## SrCa2In2As4 [C2/m]
HISS results
calculated energy gap: 1.19 eV

## LaAuSb2 [P4/nmm]
HSE06 results
calculated energy gap: 0.00 eV
experimental value: band gap = 0 eV (a metal, no gap)